vdW-DF run on Cs2PoI6 in I4/m finished: cell volume per atom = 52.4 Å^3/atom; vs experiment: Cs2PoI6 (Fm-3m): volume = 45.52 Å³/atom (diffraction)